Cu3Pd (space group I4/mmm, #139) by r²SCAN → V/N 12 Å³/atom [experimental value: Cu3Pd (P4/mmm): volume = 12.50 Å³/atom (diffraction)]